Computed values

rhombohedral SnNi₆Pa₈ [R3̄]
functional: r2SCAN meta-GGA
mean atomic volume: 19.6 Å^3/atom

monoclinic Pd₂CuCl₆ [C2/m]
functional: r2SCAN+rVV10
mean atomic volume: 22.9 Å^3/atom

CsBa2Ta3O10 [P4/mmm]
functional: GGA-PBE
mean atomic volume: 16.1 Å^3/atom

monoclinic KClO₄ [P2₁/m]
functional: r2SCAN meta-GGA
mean atomic volume: 15.2 Å^3/atom
experiment: KClO4 (Pnma): volume = 14.80 Å³/atom (120 K, diffraction)

triclinic CsSbP₂O₇ [P1]
functional: r2SCAN meta-GGA
mean atomic volume: 18.4 Å^3/atom

ZnFeCrO4 [P-4m2]
functional: r2SCAN meta-GGA
mean atomic volume: 10.5 Å^3/atom

orthorhombic HfH₂ [Pnma]
functional: r2SCAN meta-GGA
mean atomic volume: 8.5 Å^3/atom
experiment: HfH2 (I4/mmm): volume = 8.79 Å³/atom (diffraction)

cubic Al₅Ni₈Mn₃ [Pm3̄m]
functional: r2SCAN meta-GGA
mean atomic volume: 11.9 Å^3/atom

orthorhombic TiLi₃NaO₄ [Fmm2]
functional: r2SCANh
mean atomic volume: 10.9 Å^3/atom

Na4CuAs2 [R-3m]
functional: GGA-PBE
mean atomic volume: 26.3 Å^3/atom

tetragonal Ga₂BaAs₂ [I4/mmm]
functional: r2SCAN meta-GGA
mean atomic volume: 25.3 Å^3/atom
experiment: Ga2BaAs2 (P21/c): volume = 25.62 Å³/atom (200 K, diffraction)

orthorhombic FeRbCl₃ [Cmmm]
functional: r2SCAN+U+rVV10
mean atomic volume: 24.2 Å^3/atom

Na3NiF6 [P21/m]
functional: r2SCAN+U
mean atomic volume: 12.0 Å^3/atom
experiment: Na3NiF6 (P21/c): volume = 12.11 Å³/atom (diffraction)

orthorhombic AlScBeS₄ [Pnma]
functional: r2SCANh
mean atomic volume: 20.1 Å^3/atom

rhombohedral Zn₂Cu₄Ru [R3̄m]
functional: r2SCAN meta-GGA
mean atomic volume: 12.3 Å^3/atom

AlB2-type ZrB2 [P6/mmm]
functional: r2SCAN meta-GGA
mean atomic volume: 10.3 Å^3/atom
experiment: volume = 10.18 Å³/atom (diffraction)

tetragonal VNbTi [P4/nmm]
functional: r2SCAN meta-GGA
mean atomic volume: 16.6 Å^3/atom

orthorhombic KGe₂N₃ [Cmc2₁]
functional: r2SCAN meta-GGA
mean atomic volume: 13.1 Å^3/atom

trigonal KCsH₂ [P3̄m1]
functional: r2SCAN+rVV10
mean atomic volume: 26.2 Å^3/atom

hexagonal Rb₃Sb [P6₃/mmc]
functional: GGA-PBE
mean atomic volume: 50.9 Å^3/atom

triclinic H₄P₃O₂Cl₇ [P1]
functional: r2SCAN+D4
mean atomic volume: 22.6 Å^3/atom

monoclinic Al₃TlTe₅ [P2₁/m]
functional: r2SCAN+rVV10
mean atomic volume: 33.2 Å^3/atom

tetragonal TiCrO₄ [I4₁md]
functional: r2SCAN+U
mean atomic volume: 10.0 Å^3/atom

orthorhombic ZnMnGe₂As₄ [Pmc2₁]
functional: r2SCAN meta-GGA
mean atomic volume: 22.9 Å^3/atom

tetragonal Pt₂RhSc [P4/mmm]
functional: r2SCAN meta-GGA
mean atomic volume: 15.4 Å^3/atom

2-MnP4 [P-1]
functional: r2SCAN+rVV10
mean atomic volume: 14.4 Å^3/atom
experiment: volume = 14.61 Å³/atom (diffraction)

W5FeB4 [P4/m]
functional: GGA-PBE
mean atomic volume: 11.1 Å^3/atom

trigonal Be₂BaP₂ [P3̄m1]
functional: r2SCAN meta-GGA
mean atomic volume: 18.9 Å^3/atom

cubic Ni₄K₃F₁₂ [Im3̄m]
functional: r2SCAN meta-GGA
mean atomic volume: 12.8 Å^3/atom

tetragonal InBe₂AgTe₄ [I4̄]
functional: r2SCAN+rVV10
mean atomic volume: 27.2 Å^3/atom

monoclinic FeMn₂O₃ [C2/c]
functional: r2SCAN+U
mean atomic volume: 10.7 Å^3/atom

cubic SnPtGd [F4̄3m]
functional: r2SCAN meta-GGA
mean atomic volume: 24.6 Å^3/atom